Calculated properties

SrYS2 in R-3m, compare: mixture by LDA => volume in LDA 22.27 Å³ per atom, formation energy in LDA -2.238 eV per atom
ordered Zr0.5Ti0.5N in R-3m, compare: mixture by LDA => volume in LDA 10.34 Å³ per atom, formation energy in LDA -2.091 eV per atom
epsilon-Ti2N, compare: elements by LDA => volume in LDA 11.73 Å³ per atom, formation energy in LDA -1.609 eV per atom [experiment: volume = 12.37 Å³/atom (diffraction), formation enthalpy = -397.4 kJ/mol (handbook value quoted as experimental)]
Os4B5 in P63/mmc, compare: mixture by LDA => volume in LDA 9.63 Å³ per atom, formation energy in LDA -0.264 eV per atom
Ir3Si in I4/mcm, compare: mixture by LDA => volume in LDA 13.38 Å³ per atom, formation energy in LDA -0.404 eV per atom [experiment: formation enthalpy = -36.7 kcal/mol (298 K)]
CsBaInTe3 in Cmcm, compare: mixture by LDA => volume in LDA 40.57 Å³ per atom, formation energy in LDA -1.040 eV per atom
BaPaRhIr in Pmmn, compare: elements by LDA => volume in LDA 23.76 Å³ per atom, formation energy in LDA -0.572 eV per atom
Zr2RePd in Fm-3m, compare: structure by LDA => volume in LDA 17.26 Å³ per atom, formation energy in LDA -0.478 eV per atom
GdPt in Pnma, compare: elements by LDA => volume in LDA 21.23 Å³ per atom, formation energy in LDA -1.205 eV per atom, largest moment on an atom in LDA 6.93 μB [experiment: volume = 22.25 Å³/atom (diffraction), formation enthalpy = -218.6 kJ/mol (powder, direct synthesis calorimetry)]
delafossite NdCuO2, compare: mixture by LDA (remark: 4f levels left out) => volume in LDA 16.47 Å³ per atom, formation energy in LDA -2.429 eV per atom [experiment: volume = 16.99 Å³/atom (diffraction)]
Li5AgO3 in C2/m, compare: mixture by LDA => volume in LDA 9.17 Å³ per atom, formation energy in LDA -1.760 eV per atom
CaBeO2 in P3121, compare: mixture by LDA => volume in LDA 10.03 Å³ per atom, formation energy in LDA -3.183 eV per atom